Calculated properties

Calculations on Si₅C₃Ge₂ (I4̄m2) ((001) in-plane biaxial strain of +1.6%, no out-of-plane cell relaxation) with PBEsol yield a density of states N(E) averaged over approximately EF ± 0.2 eV of 0.155 states/eV per atom and an average in-plane stress (tensile positive) of 4.506 GPa.

Calculations on BaSrAl₄S₄Se₄ (C222) (at p = 4 GPa) with PET-OMAD-S (machine-learned potential) yield a minimum optical phonon frequency ω_min at the Γ point (imaginary modes negative) of 23.45 cm^-1.

Calculations on TaNbAgNi (P4mm) with HSE06 (remark: doubtful: it includes the strain energy of another functional's geometry) yield a ΔEf of 0.11 eV per atom.

With PBEsol, we obtain for NbTi2 (Fd-3m) an atomic volume of 16.9 Å³/atom.

With r2SCAN, we obtain for CdRu₂Al₃ (P4/mmm) a minimum optical phonon frequency ω_min at the Γ point (imaginary modes negative) of 72.09 cm^-1.

Calculations on m-LaNbO₄ with LDA (remark: doubtful: it includes the strain energy of another functional's geometry) yield a ΔEf of -3.52 eV per atom.

Calculations on PbZnSeTe (Cc) with PBEsol yield a ΔEf of -0.38 eV per atom.

With WC, we obtain for In₅AlAs₃P₃ (P3m1) (remark: doubtful: it includes the strain energy of another functional's geometry) a ΔEf of -0.23 eV per atom.

With PBEsol, we obtain for CaPdAgZn (R3m) a K0 of 55 GPa.

With LAK, we obtain for NbW (Cmmm) an atomic volume of 17.4 Å³/atom.

With PBEsol, we obtain for AgPdGa (P6̄m2) a ΔEf of -0.34 eV per atom.

With HSE06, we obtain for NaCl-type InAs an atomic volume of 22.9 Å³/atom. Experiment gives InAs (F-43m) a volume of 27.79 Å³/atom (diffraction).

With ωB97X, we obtain for ordered BaSe₀.₇₅Te₀.₂₅ (I4/mmm) a calculated VBM–CBM gap of 6.87 eV.

Calculations on SrTl (Pm3̄m) with LDA yield an atomic volume of 30.9 Å³/atom. In experiments on it, the volume is 32.58 Å³/atom (diffraction).

With PBEsol, we obtain for SrMg₂SbBi (P3m1) a minimum optical phonon frequency ω_min at the Γ point (imaginary modes negative) of 63.88 cm^-1.

With PET-OMat-S (machine-learned potential), we obtain for Ga₂AlPAs₂ (I4̄m2) a c44 of 52.07 GPa, a polycrystalline Poisson's ratio ν (Hill average) of 0.243, a Vickers hardness (empirical model) of 6.220 GPa, a longitudinal acoustic velocity (polycrystalline average) of 5.354 km/s, an aggregate shear-wave velocity VS of 3.120 km/s and a Debye temperature from elastic constants of 363.9 K.